Computed values

LDA run on SnPb2O3 in P21/m finished: ΔEf = -1.4 eV per atom
LDA run on Hf4C3N in R-3m (remark: doubtful: it includes the strain energy of another functional's geometry) finished: ΔEf = -1.3 eV per atom
GGA-PBE run on ordered Ta1.5Nb0.5O5 in Pm finished: ΔEf = -2.7 eV per atom
r²SCAN run on beta-quartz GeO2 (remark: doubtful: it includes the strain energy of another functional's geometry) finished: ΔEf = -1.7 eV per atom [observed: GeO2 (quartz type, P3121): formation enthalpy = -131.7 kcal/mol]
LDA run on Sc3In2N5 in I4/mmm (remark: doubtful: it includes the strain energy of another functional's geometry) finished: ΔEf = -1.4 eV per atom
PET-OMAD-S (machine-learned potential) run on TaP in I41md finished: ΔEf = -1.0 eV per atom
LDA run on ε-InSe in P-6m2 (remark: doubtful: it includes the strain energy of another functional's geometry) finished: ΔEf = -0.5 eV per atom [observed: InSe (phase not stated): formation enthalpy = -28 kcal/mol (298 K)]
GGA-PBE run on W3TaS8, 2D sheet finished: ΔEf = -0.9 eV per atom
r2SCAN+D3(BJ) run on AlB3N2P2 in Cm, 2D sheet, layer number N = 1 (remark: doubtful: it includes the strain energy of another functional's geometry) finished: ΔEf = -0.4 eV per atom
GGA-PBE run on LaSi2TaO8 in I-4m2 (remark: doubtful: it includes the strain energy of another functional's geometry) finished: ΔEf = -2.8 eV per atom
AM05 run on La2YSe3 in Immm (remark: doubtful: it includes the strain energy of another functional's geometry) finished: ΔEf = -1.9 eV per atom
GGA-PBEsol run on YCaAsS in P4/mmm finished: ΔEf = -1.9 eV per atom
GGA-PBE run on Zr2HfN2 in P2/m finished: ΔEf = -1.5 eV per atom
GGA-PBE run on MgZnO2 in Pmc21 finished: ΔEf = -2.1 eV per atom
MACE-MPA-0 (machine-learned potential) run on Al4Ga3Tl in R-3m finished: ΔEf = 0.1 eV per atom
PET-OMat-S (machine-learned potential) run on Pb4TeSSe2 in I4/mmm finished: ΔEf = -0.5 eV per atom
GGA-PBE run on CoNi4Si10 in Immm finished: ΔEf = -0.4 eV per atom
AM05 run on CoPtRhCuAl8 in Cmmm (remark: doubtful: it includes the strain energy of another functional's geometry) finished: ΔEf = -0.4 eV per atom
PET-OMat-S (machine-learned potential) run on Al2NP in P3m1 finished: ΔEf = -0.7 eV per atom
PBE+D3(BJ) run on VZrAs2Cl2 in Pm finished: ΔEf = -0.8 eV per atom
PBE+D3 run on ZnSiPAs in R3m (remark: doubtful: it includes the strain energy of another functional's geometry) finished: ΔEf = 0.0 eV per atom
TPSS run on HgCdCs2Cl6 in Fm-3m finished: ΔEf = -1.3 eV per atom
GGA-PBEsol run on Ni2SiGe in Pmc21 finished: ΔEf = -0.5 eV per atom
PET-OMat-S+D3(BJ) (machine-learned potential) run on Si2CN4 in Aea2 finished: ΔEf = -0.8 eV per atom
LAK run on WS2 in P63/mmc (remark: doubtful: it includes the strain energy of another functional's geometry) finished: ΔEf = -0.8 eV per atom [observed: formation enthalpy = -259.4 kJ/mol (C7, 298.15 K)]
GGA-PBEsol run on Cd2ZnCuGe2O8 in Pm finished: ΔEf = -1.3 eV per atom
PET-OMAD-S (machine-learned potential) run on AlInS3 in P63/mmc finished: ΔEf = -0.8 eV per atom
GGA-PBEsol run on orthorhombic PtSi in Pnma finished: ΔEf = -0.7 eV per atom [observed: formation enthalpy = -120 kJ/mol, or -0.62 eV/atom (298.15 K)]
PET-MAD-S 1.6 (machine-learned potential) run on InLiTe2 in I4/mcm finished: ΔEf = -0.6 eV per atom
r2SCAN+D3(BJ) run on InTe in R3m, 2D sheet, layer number N = 1 (remark: doubtful: it includes the strain energy of another functional's geometry) finished: ΔEf = -0.4 eV per atom
GGA-PBEsol run on PdPtSi in P-62m finished: ΔEf = -0.8 eV per atom
MACE-MPA-0 (machine-learned potential) run on Co5FeV2N2 in Fmmm finished: ΔEf = -0.2 eV per atom